Computed values

compound & symmetry & case & observed & theory & remark & result \\
\hline
ordered SnSe$_{0.75}$S$_{1.25}$ & Cm, monoclinic & nanosheet, N = 2 layers & bulk SnSe0.75S1.25 (alloy, P-3m1): optical gap 1.71 eV (300 K, piezoreflectance) & LDA & - & computed minimum direct energy gap 0.900 eV \\
indium monosulfide (InS) & P6$_3$/mmc, hexagonal & nanosheet, N = 2 layers & - & PBE & - & electron affinity (EA) 4.42 eV \\
delta′-niobium mononitride & - & (10$\bar{1}$0) face, 12.8 Å thick film & - & PET-MAD-S 1.6 (machine-learned potential) & - & specific surface energy 2.35 J/m2 \\
thallium gallium telluride (TlGaTe$_2$) & I4/mcm, tetragonal & (100) face, 8.4 Å thick film & bulk TlGaTe2 (I4/mcm): band gap 1.2 eV (indirect) & HSE06@PBE & - & computed energy band gap 1.33 eV \\
NiPtSi$_2$ & Pmn2$_1$, orthorhombic & - & - & SevenNet-0 (machine-learned potential) & - & formation energy from the elements -0.60 eV/atom \\
BiSb$_3$O$_4$Br$_4$ & - & Si dopant on a Sb site (SiSb) (site 2 of 2) in a sheet, site fraction 1/6 & - & PBEsol & doubtful & electron work function 4.43 eV \\
AlGaPSb & R3m, rhombohedral & - & - & PBEsol & - & lattice parameter a 4.098 Å; lattice parameter c 40.33 Å \\
AgBaAs & P6$_3$/mmc, hexagonal & (11$\bar{2}$0) face, 11.4 Å thick film & - & SCAN & - & computed minimum direct energy gap 0.188 eV \\